Simulation summary

Formula; Symmetry; Theory; Computed bandgap energy [eV]; observed
Cd1 In4 S4 Se4 Zn1; P4̄; DD-r2SCANH with spin-orbit coupling; 2.49; -
O6 Sn5; P2₁/c; HSE06; 2.46; -
n = 3 Ruddlesden–Popper Sr₄Ti₃O₁₀; -; HSE06; 3.38; Sr4Ti3O10 (I4/mmm): band gap = 3.39 eV (film, 49.3 nm, in the basal plane, ellipsometry and reflectivity)
Ir2 Zn1 Zr1; P4/mmm; HSEsol; 0.00; -
Bi1 Ce11 O24; P3̄m1; HSE06; 0.69; -
Cu8Cd15ZnIn7BS32; P1; r2SCANh; 1.35; -
Ag1 O13 Ta3 V2; C2; r2SCAN+rVV10; 2.36; -
Ag1 K1 S1; Cmcm; HSE06; 3.12; -